barium manganese trioxide (P63mc, hexagonal), treated as non-magnetic | DFT (PBE) | calculated band gap: 0.0 eV
Na2ClBr (R-3m) | GW (G₀W₀@PBE) | calculated band gap: 6.9 eV
K2OsH5Br (I4mm) | RPBE (remark: not the ground state) | calculated band gap: 0.5 eV
aluminium nitride, ε_biax = +2% in the (0001) plane | DFT (PBE) | calculated band gap: 4.1 eV; vs expt.: unstrained AlN (P63mc): band gap = 6.19 eV (7 K)
barium tin titanium oxide Ba2SnTiO6 (Fm-3m, cubic) | PBE0 | calculated band gap: 5.0 eV
Cr2CoPd intermetallic (P4/mmm, tetragonal) | PW91 (remark: doubtful) | calculated band gap: 0.0 eV
wurtzite cadmium(II) telluride (P63mc, hexagonal) | GW (G₀W₀@PBE) | calculated band gap: 1.5 eV; vs expt.: CdTe (P63mc): band gap = 1.47 eV (film, UV-Vis absorption)
thallium aluminum selenide TlAlSe2 (I4/mcm, tetragonal) | HSE06 hybrid DFT | calculated band gap: 0.8 eV
ordered MoSe0.5Te1.5 (P3m1, trigonal), ε_biax = +1.5% in the (0001) plane | GW (G₀W₀@PBE) (remark: doubtful: the gap is so narrow that the bands may be crossed or inverted) | calculated band gap: 0.1 eV
hafnium nickel silicide HfNiSi2 (Pmma, orthorhombic) | DFT (PBEsol) | calculated band gap: 0.0 eV
SnZnS2 (I4/mcm), on the lattice of SnZnSe2 | DFT (PBE) | calculated band gap: 0.0 eV
B1 silver monofluoride, (110) in-plane biaxial strain of +1%, no out-of-plane cell relaxation | DFT-LDA | calculated band gap: 0.0 eV; vs expt.: unstrained AgF (Fm-3m): band gap = 2.8 eV (4.8 K)